Calculated properties

Q: What does HSE12s give for Mo2W3Ta2 in No. 166 (-2% biaxial strain parallel to (0001))?
A: The volume is 15.9 Å³/atom.

Task: estimate the hybrid DFT (HSE06) result for CaZnSiGeN4 in I-4 (+1% biaxial strain in the (001) plane).
Answer: volume 11.9 Å³/atom

Q: What does rev-vdW-DF2 give for C6NH6Br3 in P21/m (-3% biaxial strain in the (001) plane)?
A: The volume is 13.5 Å³/atom.
Measurements on unstrained C6NH6Br3 (P21/m) find a volume of 14.00 Å³/atom (133 K, diffraction).

Task: estimate the N12 result for Hf4TiV in Amm2.
Answer: volume 19.4 Å³/atom

Q: What does CHGNet 0.3.0 (machine-learned potential) give for Hf6FeGa2 in P-62m (at 8 GPa)?
A: The volume is 18.0 Å³/atom.

Task: estimate the DFT (PBEsol) result for GaFeZr in No. 189.
Answer: volume 15.0 Å³/atom

Q: What does DFT (r2SCAN) give for AlCuCo3Ti in No. 38?
A: The volume is 12.3 Å³/atom.

Task: estimate the DFT (r2SCAN) result for AlFe2Re in No. 216.
Answer: volume 12.9 Å³/atom

Q: What does PET-MAD-S 1.6 (machine-learned potential) give for tantalum diphosphide (TaP2) in No. 191 (remark: doubtful: it relaxed to a cell whose proportions differ from the given one's by over 8%)?
A: The volume is 14.8 Å³/atom.

Task: estimate the hybrid DFT (HSE06) result for K2TiBr4I2 in C2/m (at 3 GPa).
Answer: volume 30.2 Å³/atom

Task: estimate the PET-OMAD-S+D3(BJ) (machine-learned potential) result for In2Al5GaTe4S4 in Cm (+1.2% biaxial strain in the (100) plane).
Answer: volume 25.1 Å³/atom

Q: What does GAM give for ZnFe2CrN in No. 123 (remark: doubtful)?
A: The volume is 12.0 Å³/atom.